formula	space group	case	theory	remark	result	experimental value
α-cesium antimony chloride	P-3m1	Hg replacing Sb (HgSb), 1 of 4 replaced	DD-r2SCANH	-	calculated width of the largest electronic gap close to EF 2.442 eV	undoped Cs3Sb2Cl9 (P-3m1): optical gap 2.86 eV (295 K, UV-vis absorption)
In5Ga3TeSe7	Pm	-	r2SCAN+D3(BJ)	-	formation energy -0.62 eV atom⁻¹	-
GaSn2Bi	I-42d	-	BEEF-vdW	-	formation energy 0.04 eV atom⁻¹	-
β-InSe	P63/mmc	-	r2SCANh	-	calculated width of the largest electronic gap close to EF 1.385 eV; calculated occupied-unoccupied gap 1.385 eV	band gap 1.34 eV (as the energy of the lowest free exciton, at 17 K, by optical absorption, on a single crystal)
PbO₂ (lead dioxide)	-	(110) thin film, ca. 9 Å thick, outermost oxygen exchanged for sulfur	DFT-PBEsol	-	conduction band minimum below the vacuum level 6.03 eV	-
trigonal Ba₅O₁₅Ta₄	P-3m1	As replacing O (AsO) (site 3 of 3), 1 of 15 replaced	DFT-r2SCAN	doubtful	net magnetic moment of the simulation cell (spin only) 0.125 μB; largest local magnetic moment (spin contribution) 0.059 μB	-
orthorhombic HgMgS₂	Pmc2₁	(010) surface, film thickness 21.0 Å	DFT-HSE06	-	mean nearest-neighbour (NN) spacing 2.460 Å; slab thickness d between the centres of the outermost atoms 19.03 Å; minimum atomic pair distance r_min 2.395 Å	-
Y3Sc2	C2/c	(001) surface, 8.3 Å film	DFT-r2SCAN	-	workfunction 3.16 eV	-
tetragonal Pd₂YZn₄	P4₂/mnm	-	HISS	-	electronic density of states near the Fermi level (within about 0.4 eV) 0.288 states/eV per atom	-
tetragonal Al₂ScSi	P4/mmm	-	DFT-r2SCAN	-	a-axis length 3.937 Å; unit-cell edge length c 4.257 Å	-
tetragonal Ag₄Ba₃La	P4/mmm	(110) surface, film thickness 8.3 Å	MACE-MPA-0 (machine-learned potential)	-	surface energy per unit area 0.42 J/m2	-
monoclinic NbO₅V	P2₁/m	(010) surface, film thickness 3.7 Å	HISS	-	calculated direct gap Eg,dir 4.632 eV	-
tetragonal PdSrTe	I4₁md	(110) surface, film thickness 4.7 Å	DFT-r2SCAN	-	IP 3.85 eV	-
rhombohedral CGePb₂	R3m	(11-20) surface, film thickness 6.1 Å	DFT (LDA)	-	electronic density of states near the Fermi level (within about 0.2 eV) 0.350 states/eV per atom	-
WAl5	P6322	Ir substituting for W, 1 in 8	DFT-HSE06	doubtful	substitutional energy -0.89 eV	-
ZrPt2S2Se4	Cm	-	HSE06+D3	-	average layer-to-layer distance 5.887 Å	-